Simulation summary

r²SCAN predicts that monoclinic Ge$_{3}$TiO$_{8}$ [P2/m] has an elastic Debye temperature of 778.0 K.
GGA-PBEsol predicts that orthorhombic Zn$_{2}$Au$_{3}$CdMg$_{2}$ [Immm] has an elastic Debye temperature of 215.4 K.
GGA-PBEsol predicts that rhombohedral GaZnCuBa [R3m] has an elastic Debye temperature of 227.6 K.
GGA-PBEsol predicts that β-Sn3N4 [P63/m] has an elastic Debye temperature of 304.2 K.
SevenNet-0 (machine-learned potential) gives monoclinic Cd$_{2}$Sn$_{2}$SeTe$_{3}$ [Pm] an elastic Debye temperature of 103.2 K.
PET-OMat-S (machine-learned potential) gives orthorhombic Pt$_{3}$Zr$_{3}$GeSi$_{2}$ [Imm2] an elastic Debye temperature of 322.9 K.
MACE-MPA-0 (machine-learned potential) predicts that orthorhombic Sn$_{3}$C$_{2}$Ge [Imm2] has an elastic Debye temperature of 290.3 K.
HISS predicts that monoclinic PtSrP$_{2}$ [P2/m] has an elastic Debye temperature of 310.5 K.
GGA-PBEsol predicts that rhombohedral TaLuC$_{2}$ [R$\bar{3}$m] has an elastic Debye temperature of 530.6 K.
MACE-MPA-0 (machine-learned potential) gives orthorhombic AuKCsSb [Ama2] an elastic Debye temperature of 109.7 K.
HSE12s predicts that rhombohedral Bi$_{2}$ZrCa [R$\bar{3}$m] has an elastic Debye temperature of 211.4 K.
HSE predicts that tetragonal silver tetraiodozincate (Ag$_{2}$ZnI$_{4}$) [I$\bar{4}$] has an elastic Debye temperature of 113.1 K.
GGA-PBEsol gives tetragonal AuLi$_{2}$NaI$_{4}$ [I$\bar{4}$2m] an elastic Debye temperature of 92.31 K.
GGA-PBEsol gives orthorhombic Pt$_{8}$VNb [Cmmm] an elastic Debye temperature of 312.0 K.
PET-OMAD-S (machine-learned potential) predicts that In3GaAlP5 [Imm2] has an elastic Debye temperature of 329.7 K.
GGA-PBEsol predicts that orthorhombic GaIn$_{4}$P$_{3}$Sb$_{2}$ [Imm2] has an elastic Debye temperature of 253.1 K.
AM05 predicts that FrRbAg2Te2 [P-3m1] has an elastic Debye temperature of 153.3 K.
GGA-PBEsol gives Mg2PtAg [P4/mmm] an elastic Debye temperature of 242.8 K.
GGA-PBEsol predicts that tetragonal ZnRhIr$_{2}$ [I$\bar{4}$m2] has an elastic Debye temperature of 385.1 K.
Stillinger-Weber (force field) predicts that monoclinic ZnCd$_{5}$S$_{4}$Te$_{2}$ [Cm] has an elastic Debye temperature of 279.2 K.
vdW-DF2 predicts that orthorhombic Ga$_{3}$BNSb$_{3}$ [Amm2] has an elastic Debye temperature of 261.2 K.
GGA-PBEsol gives In2GaNSb2 [P3m1] an elastic Debye temperature of 212.8 K.
PET-OMAD-S (machine-learned potential) gives In3Al2N3P2 [Cm] an elastic Debye temperature of 403.2 K.
In the lab, Ga2O3 (C2/m) shows a Debye temperature of 562 K (single crystal, from elastic constants measured by resonant ultrasound spectroscopy). GGA-PBEsol predicts that monoclinic gallium(III) oxide has an elastic Debye temperature of 533.2 K.
GGA-PBEsol gives rhombohedral OsYH$_{6}$ [R$\bar{3}$m] an elastic Debye temperature of 274.1 K.
GGA-PBEsol gives MgPbP2 [I-42d] an elastic Debye temperature of 244.0 K.
GGA-PBEsol gives PbNbNO2 [I4cm] an elastic Debye temperature of 385.7 K.
GAM gives LiIrSe2 (lithium iridium selenide) [P-3m1] an elastic Debye temperature of 248.8 K.
r²SCAN gives tetragonal RuTa$_{3}$ [P4/mmm] an elastic Debye temperature of 323.1 K.
GGA-PBEsol predicts that rhombohedral Zn$_{7}$S$_{2}$Te$_{5}$ [R3m] has an elastic Debye temperature of 245.2 K.
PET-OMAD-S (machine-learned potential) gives tetragonal niobium phosphide (NbP) [I4$_{1}$md] an elastic Debye temperature of 497.4 K.
GGA-PBEsol predicts that trigonal SnCdPbS$_{3}$ [P3m1] has an elastic Debye temperature of 238.4 K.